DFT results

WVSi4 (I41/amd) / MACE-MPA-0 (machine-learned potential) (remark: without LO-TO splitting) / highest optical phonon frequency at Γ: 385 cm-1
ordered CsCl0.5Br0.5 (P4/mmm), +3% biaxial strain in the (001) plane / r2SCAN / calculated bandgap energy: 5.08 eV
ordered Mg0.25Zn0.75O (P3m1), -3% uniaxial strain along [0001] / PET-MAD-S 1.6 (machine-learned potential) / volume: 11.7 A^3/atom
Al3Ga3P4As2 (Pmm2), +2% uniaxial strain along [010] / GFN1-xTB (tight binding) / volume: 22.3 A^3/atom
Sn3AlV12 (Pmmm), +2.25% biaxial strain in the (100) plane, other dimensions held / r2SCAN / mean NN distance: 2.496 Å / min. Al–1NN distance: 2.679 Å / maximum distance from Al to its first-shell neighbors: 2.761 Å
Ni2TiHfSi4 (Pm), -1% uniaxial strain along [100] / PBE / calculated bandgap energy: 0.00 eV
21R-SiC (R3m), -0.75% uniaxial strain along [0001] / PBE / directionally averaged hole effective mass (harmonic mean): 0.623 m0 / strain energy E_s: 0.996 meV atom⁻¹ / uniaxial stress (tension positive): -3.987 GPa [experiment: unstrained SiC (α, P63mc): hole mass = 1 m_e (weighted average)]
CSi7 (Amm2), +1.2% biaxial strain in the (100) plane / r2SCAN / maximum distance from C to its first-shell neighbors: 2.134 Å / lattice strain Δd/d_0 of the (100) planes: -0.592 %
TiHf2N3 (P-3m1), -4.5% biaxial strain in the (0001) plane, other dimensions held / CHGNet 0.3.0 (machine-learned potential) / strain energy E_s: 71.07 meV atom⁻¹ / average in-plane normal stress (+ tensile, − compressive): -25.22 GPa
MgSnGe2N4 (Cm), at 20 GPa / mBJ / calculated minimum direct band gap: 2.071 eV
ordered AlSe0.5S0.5 (P-6m2), at 1 GPa / PBE0@PBE / calculated minimum direct band gap: 3.723 eV
Sn4S2SeTe (Pm), -0.5% biaxial strain in the (001) plane / HSE06@PBE / calculated minimum direct band gap: 1.116 eV
Mo2O3S3 (C2/m) / CHGNet 0.3.0 (machine-learned potential) (remark: doubtful: it relaxed to a cell whose proportions differ from the given one's by over 8%) / volume: 20.7 A^3/atom
ScCuSe2 (I-42d) / PBEsol / calculated minimum direct band gap: 1.341 eV
ordered Zr0.5Ti0.5Cu (Cm), +0.5% uniaxial strain along [001] / MACE-MPA-0 (machine-learned potential) / volume: 16.1 A^3/atom
Ti5Ge3 (P63/mcm), -1% biaxial strain in the (11-20) plane / MACE-MPA-0 (machine-learned potential) / volume: 16.0 A^3/atom [experiment: unstrained Ti5Ge3 (P63/mcm): volume = 16.06 Å³/atom (diffraction)]
CaTiFe4 (F-43m) / PBEsol (remark: doubtful) / formation energy per atom: 0.05 eV/atom
Bi2Se3, 2D sheet, +2% biaxial strain in its plane / GLLB-SC / calculated minimum direct band gap: 1.981 eV
In3As2Sb (Cm), Cm order with 50% unlike pairs / PBE+D2 (remark: doubtful: it includes the strain energy of another functional's geometry) / formation energy per atom: 0.10 eV/atom
VGaRb4F12 (P-3m1), -1.5% uniaxial strain along [0001] / r2SCAN+D3(BJ) / strain energy E_s: 0.258 meV atom⁻¹ / uniaxial stress (tension positive): -0.352 GPa
zinc-blende CuO, at 1 GPa / MACE-MPA-0 (machine-learned potential) / enthalpy relative to the P63/mmc phase: -83.22 meV atom⁻¹
Mn2Ti4Sr3O15 (C2/m) / PBE+U / largest local spin magnetic moment μ_spin: 3.270 Bohr magnetons
La4N3F3 (P2/m), -4.5% biaxial strain in the (001) plane / PBE / maximum distance from La to its first-shell neighbors: 3.040 Å / lattice strain Δd/d_0 of the (001) planes: 6.457 %
ZnSiN2 (P3m1), +3% biaxial strain in the (11-20) plane, other dimensions held / HSE06@PBE / calculated bandgap energy: 1.67 eV
WSSe (P-3m1), P-3m1 order with 0% unlike pairs / PBE (remark: doubtful: it includes the strain energy of another functional's geometry) / formation energy per atom: -0.66 eV/atom
ordered W0.5Mo0.5O3 (P2_1), -3% biaxial strain in the (001) plane / rSCAN (remark: doubtful) / directionally averaged hole effective mass (harmonic mean): 1.646 m0
Sc2AlBiO6 (R3), +2% biaxial strain in the (0001) plane / PET-MAD-S 1.6 (machine-learned potential) / strain energy E_s: 10.52 meV atom⁻¹ / average in-plane normal stress (+ tensile, − compressive): 7.252 GPa
WReS4 (P-6m2) / rev-vdW-DF2 / volume: 17.8 A^3/atom
HfO2 (P-3m1), +5.4% shear strain between [11-20] and [0001] / HSE06@PBE / calculated minimum direct band gap: 6.696 eV [experiment: unstrained HfO2 (monoclinic, P21/c): smallest direct gap = 5.61 eV (powder, 300 K, diffuse reflectance)]
Cu5Ge2 (R-3m), -3.6% biaxial strain in the (0001) plane / PBE / lattice strain Δd/d_0 of the (0001) planes: 3.365 %
Fe3Ba2LiO6 (Fmmm) / r2SCAN / net magnetization: 0.00 Bohr magnetons per atom
NbPbO3 (Pm-3m) / SCAN / volume: 13.5 A^3/atom